Computed values

mBEEF run on PbTiBa2O6 (Fm-3m) finished: atomic volume = 14.3 Å^3/atom
r²SCAN+D3(BJ) run on tetragonal antiperovskite Li2HOCl finished: atomic volume = 11.1 Å^3/atom
r2SCAN run on Ag3NiAl4 (P4/mmm) finished: atomic volume = 15.1 Å^3/atom
r²SCAN+SOC run on InGa4Sb5 (I-4m2) finished: atomic volume = 30.1 Å^3/atom
HISS run on CdBa2 (C2/m) finished: atomic volume = 48.4 Å^3/atom; vs experiment: CdBa2 (I4/mmm): volume = 46.23 Å³/atom (diffraction)
HSE06 run on wurtzite MgTe, [11-20] axis strained uniaxially by -3% finished: atomic volume = 33.3 Å^3/atom; vs experiment: unstrained MgTe (P63mc): volume = 32.42 Å³/atom (diffraction)
r²SCAN+D3(BJ) run on Sn2AgIn2 (P-3m1) finished: atomic volume = 26.0 Å^3/atom
PBEsol run on ordered Mg0.75Zn0.25O (Cmmm), -1% equibiaxial strain in (001) finished: atomic volume = 9.3 Å^3/atom
r2SCAN run on InPdRuLi (F-43m) finished: atomic volume = 15.1 Å^3/atom
PET-OMat-S (machine-learned potential) run on C2Si3 (R3m) finished: atomic volume = 11.9 Å^3/atom
r²SCAN+D3(BJ)-ATM run on Cs2SeF2Cl4 (I4/mmm) finished: atomic volume = 28.2 Å^3/atom
HSE06 run on ordered In0.5Al0.5Au (P4/mmm) finished: atomic volume = 18.4 Å^3/atom
r²SCAN+SOC run on InScSe2 (R-3m) finished: atomic volume = 25.5 Å^3/atom
PBEsol run on AuCu2La (P4/mmm) finished: atomic volume = 19.4 Å^3/atom
SCAN run on Pb3Hg2SeTe4 (R-3m) finished: atomic volume = 30.4 Å^3/atom
SCAN run on CuPt2As (Fm-3m) finished: atomic volume = 14.3 Å^3/atom
HSE06 run on Au5Cr (Cmmm) finished: atomic volume = 17.3 Å^3/atom
HISS run on CrB-type WB, [010] axis strained uniaxially by -2.4% finished: atomic volume = 10.1 Å^3/atom; vs experiment: unstrained WB (I41/amd): volume = 10.27 Å³/atom (diffraction)
rVV10 run on MoSbBi (I4/mmm), +1% equibiaxial strain in (001) finished: atomic volume = 26.6 Å^3/atom
BEEF-vdW run on Al2InP2Sb (I-4m2) finished: atomic volume = 25.7 Å^3/atom
HSE06 run on GaV3O8 (Cm) finished: atomic volume = 11.4 Å^3/atom
LDA run on YCdAsSe (R3m) finished: atomic volume = 29.5 Å^3/atom
EAM (force field) run on D022 TaNi3 (I4/mmm), -3.6% biaxial strain in the (001) plane finished: atomic volume = 11.6 Å^3/atom; vs experiment: unstrained TaNi3 (I4/mmm): volume = 12.26 Å³/atom (diffraction)
HSE06 run on SrS2 (Immm) finished: atomic volume = 26.7 Å^3/atom
r²SCAN+SOC run on Sr2FrF5 (I4/mmm) finished: atomic volume = 20.3 Å^3/atom
r2SCAN run on Cu3Co (Pmmm) finished: atomic volume = 11.4 Å^3/atom
HSE06 run on Hf2NiSi2 (Immm) finished: atomic volume = 15.5 Å^3/atom
r2SCAN run on Li2KAs (R-3m) finished: atomic volume = 23.5 Å^3/atom
BEEF-vdW run on La2RhAu (Amm2) finished: atomic volume = 26.7 Å^3/atom
SevenNet-0 (machine-learned potential) run on Pb2ClF5 (I4mm) finished: atomic volume = 25.2 Å^3/atom
BLYP run on MoNbN (P4/nmm) finished: atomic volume = 13.1 Å^3/atom
EAM (force field) run on Al2AgZr (P4/mmm) finished: atomic volume = 18.4 Å^3/atom